First-principles data

formula & symmetry & case & functional & remark & volume per atom [Å^3/atom] & experimental value \\
\hline
NbWB4 & P-6m2 & - & PET-OMat-S (machine-learned potential) & - & 9.6 & - \\
LiTi2S4 & Fd-3m & - & MACE-MPA-0 (machine-learned potential) & - & 19.1 & - \\
Ru3Co & P-6m2 & ε_biax = -2% in the (0001) plane & PET-OMat-S (machine-learned potential) & - & 12.7 & - \\
VPO5 & C2/c & - & PET-OMat-S (machine-learned potential) & doubtful: it relaxed to a cell whose proportions differ from the given one's by over 8% & 12.1 & VPO5 (Pnma): volume = 11.87 Å³/atom (diffraction) \\
Ti8C5 & R-3m & uniaxial strain ε = -0.75% along [0001] & PET-OMAD-S (machine-learned potential) & - & 12.0 & - \\
Co2NiCu & I4/mmm & - & PBE & - & 11.2 & - \\
CoIn3 & P42/mnm & - & PET-OMAD-S (machine-learned potential) & - & 20.1 & volume = 20.68 Å³/atom (diffraction) \\
LuSi2NbO8 & I-4m2 & ε_biax = +1.5% in the (001) plane & SevenNet-l3i5+D3(BJ) (machine-learned potential) & - & 11.2 & - \\
La2FeAlO6 & R-3 & ε_biax = +0.75% in the (0001) plane & CHGNet 0.3.0 (machine-learned potential) & not the ground state & 11.9 & - \\
ZrNbN2 & P4/mmm & +3.6% biaxial strain in the (001) plane & r²SCAN & - & 12.0 & - \\
Mg2AgCd & Fm-3m & uniaxial strain ε = -2% along [111] & PBEsol & - & 18.6 & - \\
TiSi2O6 & C222 & - & r²SCAN & - & 15.6 & - \\
In2GaN3 & Cm & - & PBE & - & 14.7 & - \\
LaPd2Ge2 & I4/mmm & - & r²SCAN & - & 19.5 & - \\
Sr2ZnMoO6 & Fm-3m & at 2 GPa & PBEsol & - & 12.2 & Sr2ZnMoO6 (I4/m) at ambient pressure: volume = 12.46 Å³/atom (diffraction) \\
NbZrTi2Si4 & Pmmm & - & PBEsol & - & 15.3 & - \\